Simulation summary

- ordered K0.75Rb0.25F (Cmmm): PBEsol electron effective mass 0.52 m₀
- Ag2Ga2S3Te (C2): HSE06 d_min(Ag–first shell) 2.561 Å, largest Ag–ligand distance in the first coordination shell 2.779 Å
- La2S2Te (Immm): r2SCAN (remark: without LO-TO splitting) highest-frequency Γ mode without LO–TO splitting 263 1/cm
- PdTiBa2O6 (Fm-3m): PBEsol bulk modulus 171 GPa
- ThCr2Si2-type Co2LaP2, 4 GPa: r2SCAN (remark: without LO-TO splitting) highest-frequency Γ mode without LO–TO splitting 388 1/cm [experiment: Co2LaP2 (I4/mmm) at ambient pressure: highest zone-centre phonon = 347.6 cm⁻¹ (single crystal, Raman)]
- Hg2GeTe4 (I-4): HSE06 (remark: without LO-TO splitting) highest-frequency Γ mode without LO–TO splitting 238 1/cm
- RbCsK3F5 (Cm): PBEsol εs 7.7
- Pt2BaB2C (I4/mmm): PET-OMat-S (machine-learned potential) minimum optical phonon frequency ω_min at the Γ point (imaginary modes negative) 91.92 1/cm
- Ga4AsBi3 (R3m): LDA calculated band gap 0.00 eV
- Mn2PtFe3 (Cmmm), in the Fe3PtPd2 lattice: PBEsol minimum optical phonon frequency ω_min at the Γ point (imaginary modes negative) 98.37 1/cm
- AuAsS2 (Pm): BEEF-vdW electron effective mass 0.38 m₀
- ordered Sc0.75Al0.25N (Pm-3m), 20 GPa: PBE0 calculated band gap 1.96 eV